ordered Sn0.625Si0.375 (P-43m, No. 215) by DFT (PBE) → lowest q = 0 optical phonon frequency ν_opt (minus sign if imaginary) 51.39 cm^-1
ordered In0.75Ga0.25Se0.75S0.25 (P3m1, No. 156), (0001) biaxial strain, ε = -1.5% by PBE+D3(BJ) → effective mass of electrons 0.11 m_e
PbGeSi2O8 (C2, No. 5) by HSE06@PBE → computed band-gap energy 3.68 eV
ordered Ge0.25Si0.75 (P-4m2, No. 115), (100) biaxial strain, ε = +3% by DFT (PBE) → lowest q = 0 optical phonon frequency ν_opt (minus sign if imaginary) 129.9 cm^-1
Ga3Al3PAs5 (P3m1, No. 156) by DFT-LDA → single-crystal elastic constant C13 38.90 GPa, single-crystal elastic constant C33 153.8 GPa, single-crystal elastic constant C44 38.97 GPa, ν_H 0.260, Vickers hardness (empirical model) 6.705 GPa, polycrystalline longitudinal sound velocity 5.575 km s⁻¹
ordered W0.5Mo0.5O3 (P4/mmm, No. 123) by GLLB-SC → computed minimum direct band gap 1.503 eV
LaGe3 (Pm-3m, No. 221) by DFT (PBEsol) → ν_H 0.254, polycrystalline longitudinal sound velocity 4.443 km s⁻¹, speed of sound (shear waves, polycrystal) 2.552 km s⁻¹, Debye temperature from elastic constants 306.0 K
ordered Cd0.75Zn0.25S0.75Se0.25 (Ima2, No. 46) by DFT-LDA (remark: doubtful: it includes the strain energy of another functional's geometry) → total-energy difference E − E(ordered R3m) 1.079 meV per atom
anatase TiO2, -1% axial strain in the [001] direction by revPBE (remark: without LO-TO splitting) → highest phonon wavenumber at q = 0 (without LO–TO splitting) 592 cm^-1 [measured: unstrained TiO2 (anatase, I41/amd): highest zone-centre phonon = 639 cm⁻¹ (powder, Raman)]
B2NP (R3m, No. 160), (0001) biaxial strain, ε = +3% by DFT (PBE) → out-of-plane strain normal to (0001) -0.668 %
ordered Cd0.5Zn0.5Se0.5Te0.5 (R3m, No. 160), +0.5% axial strain in the [1-100] direction by PET-MAD-S 1.6 (machine-learned potential) → volume per atom 28.7 A^3/atom
CsCl-type RhAl by SevenNet-0 (machine-learned potential) → volume per atom 13.6 A^3/atom
RuNi3Si8 (R-3m, No. 166) by MACE-MPA-0 (machine-learned potential) → volume per atom 13.9 A^3/atom
Sr2TiRuO6 (P4/mmm), -2.25% biaxial strain in the (001) plane by DFT (PBEsol) (remark: doubtful) → net spin moment 0.06 μB per atom
PtCu3 (P4/mmm, No. 123), using the CoCu3 cell parameters by r2SCAN meta-GGA → electronic DOS in a window of about ±0.2 eV centered on the Fermi energy 0.394 states/eV per atom, average electron speed at the Fermi level 7.554 10⁵ m/s
WMn (Pm-3m, No. 221) by PET-OMat-S (machine-learned potential) (remark: not the ground state) → bulk modulus K 238 GPa
ordered Ga0.5In0.5As0.5Sb0.5 (Pmm2, No. 25) by r2SCAN+D3(BJ) (remark: doubtful: it includes the strain energy of another functional's geometry) → formation energy from the elements -0.27 eV per atom
TiAg (Pm-3m, No. 221), using the LuAg cell parameters by DFT (PBE) → mean NN distance 3.085 angstrom, average Ti-site bond length (8 nearest neighbors) 3.085 angstrom
ordered InGa0.5Al0.5S3 (P-6m2, No. 187), pressure: 4 GPa by HSE06@PBE → computed band-gap energy 1.59 eV
InGa2N3 (P3m1, No. 156) by r2SCAN meta-GGA → single-crystal elastic constant C33 357.6 GPa, single-crystal elastic constant C44 68.56 GPa, ν_H 0.291, Vickers hardness (empirical model) 12.43 GPa, polycrystalline longitudinal sound velocity 6.598 km s⁻¹, speed of sound (shear waves, polycrystal) 3.585 km s⁻¹
MgHgSe2 (P3m1) by DFT (PBE) (remark: doubtful) → computed band-gap energy 0.23 eV
CrMoN2 (R-3m, No. 166) by DFT (PBE) (remark: not the ground state) → net spin moment 0.70 μB per atom
ZrCl4 (P2/c, No. 13), (010) biaxial strain, ε = -0.75% by PET-OMat-S+D3(BJ) (machine-learned potential) → E(ε) − E(0) 0.243 meV per atom, mean biaxial stress (tension positive) -0.197 GPa
Co6CuAl (P4/mmm, No. 123) by MACE-MPA-0 (machine-learned potential) → polycrystalline shear modulus in the Voigt-Reuss-Hill approximation 69.32 GPa, E_VRH 183.4 GPa, single-crystal elastic constant C11 217.6 GPa, single-crystal elastic constant C12 149.8 GPa, single-crystal elastic constant C13 149.0 GPa, single-crystal elastic constant C33 224.1 GPa